First-principles data

With PBEsol, we obtain for N substituting for C (N_C) in HfWC [P3m1] (1 out of 9) an electronic density of states near the Fermi level (within about 0.4 eV) of 0.396 states/eV per atom.
With PBEsol+D3(BJ), we obtain for a sheet of Sn2SSe3 [P21/m] (3 layers) (remark: doubtful) an EA of 5.38 eV.
Calculations on the (111) RuAg2 surface [Fm-3m] (film thickness 3.6 Å) with PBEsol (remark: doubtful: it includes the strain energy of another functional's geometry) yield a surface formation energy of 0.93 J/m^2.
With PBE, we obtain for Ti2GeO6 [C222] an average ε∞ of 3.238 and a long-wavelength index of refraction (isotropic average) of 1.800.
Calculations on NiCuAg [Cmcm] with EAM (force field) yield a G_VRH of 27.65 GPa, a Hill-averaged Young's modulus of 76.90 GPa, a highest Γ-point phonon frequency of the simulation cell of 227.3 cm⁻¹, an excess enthalpy over a mechanical mixture of I4/mmm NiCu2 and I4/mmm NiAg2 of 46.22 meV atom⁻¹, a Poisson's ratio (Voigt–Reuss–Hill average) of 0.391 and a polycrystalline longitudinal sound velocity of 4.083 km s⁻¹.
Calculations on the (110) surface of zinc-blende InP [F-43m] (12.6 Å film) with HSE06@PBE yield an ionization potential of 5.58 eV. Measurements on the (110) surface of InP (F-43m) find an ionisation energy of 5.69 eV (zincblende, (110) face, 300 K, photoemission).
Calculations on a neutral F vacancy defect (v_F) (2-fold site) in MgF2 [Imma] (supercell size: 24 atoms) with PBE yield a net μ_spin per cell of 1 μ_B and a max. atomic spin moment ms of 0.057 μ_B.
Calculations on a neutral Ru antisite on the Cu site (Ru_Cu) in BaCuRuAs2 [I-4m2] (supercell size: 25 atoms) with PBE yield an electronic density of states near the Fermi level (within about 0.4 eV) of 0.707 states/eV per atom.
With PBE, we obtain for Ru3Ag [P4/mmm] an electronic density of states near the Fermi level (within about 0.2 eV) of 1.285 states/eV per atom.
With vdW-DF2, we obtain for the (100) BaZnPF surface [P4/nmm] (film thickness 4.2 Å) a calculated Eg (direct) of 1.218 eV.
Calculations on LaLuO3 [P3m1] with PBE yield a static dielectric constant κ of 23.6. Experiment gives LaLuO3 (perovskite, Pnma) a static permittivity of 22 (single crystal).
Calculations on a (110) surface slab of AlAs (approximately 12 Å thick) with r2SCAN yield an ionization potential of 5.63 eV.
Calculations on a neutral Ca vacancy in CaLaSn [P63/mmc] (36-atom cell, from the pure elements) with PBE yield a defect formation energy of 0.82 eV.
Calculations on the (11-20) surface of MgSnN2 [P3m1] (6.8 Å film) with HSE06 yield a calculated bandgap of 1.41 eV. Experimentally, bulk MgSnN2 (alloy, Fm-3m) has a band gap of 2.3 eV.
Calculations on Ge2SnN4 [P2_1/m] with PBE yield a calculated density of 5.375 g/cc, an average nearest-neighbour interatomic distance of 1.881 angstrom, a unit-cell parameter a of 8.350 angstrom, a b lattice parameter of 3.221 angstrom, a c-axis length of 8.418 angstrom and a conventional unit cell angle β of 119.2 deg.
With r²SCAN+D3(BJ), we obtain for InGa3Se4 [P2_1/m] an E_form of -0.66 eV per atom.
Calculations on the (11-20) InGaN2 surface [P3m1] (film thickness 10.1 Å) with LDA yield an ionization potential of 5.72 eV.
Calculations on Ga10Sb7PAs2 [Pm] with PET-MAD-S 1.6 (machine-learned potential) yield a G_VRH of 33.02 GPa, a Hill-averaged Young's modulus of 82.21 GPa, a highest Γ-point phonon frequency of the simulation cell of 327.6 cm⁻¹ and an excess enthalpy over a mechanical mixture of R3m Ga5P4As and R3m Ga5Sb4As of 19.64 meV atom⁻¹.
With SCAN, we obtain for BiPd [P63/mmc] an electronic density of states near the Fermi level (within about 0.4 eV) of 0.472 states/eV per atom.
Calculations on neutral H in an interstitial position (H_i) in Zn6S3SeTe2 [Pmm2] (24-atom supercell, referenced to the pure elements) with revPBE+D3(BJ) yield a defect formation energy of 1.91 eV.
Calculations on Ti2MnFe [P4/mmm] (biaxially strained by +1.5% in the (001) plane) with PBEsol yield an electronic density of states near the Fermi level (within about 0.4 eV) of 0.759 states/eV per atom, a DOS spin polarization near EF of -34.27 % and a max. atomic spin moment ms of 0.766 μ_B.
With LDA, we obtain for P substituting for S in TaWSSe3 [P3m1] (1 in 4) (remark: doubtful: it includes the strain energy of another functional's geometry) an energy of substitution of 2.03 eV.
With HSE06@PBE, we obtain for the (0001) K3P surface [P6_3/mmc] (film thickness 5.1 Å) a calculated Eg (direct) of 0.857 eV.
Calculations on CdGa2S4 [C2] with PBEsol yield a direction-averaged hole mass mh (harmonic mean) of 0.446 m_0. In experiments on CdGa2S4 (I-4), the hole mass is 0.59 m_e (single crystal, 10 K, analysis of measured exciton spectra).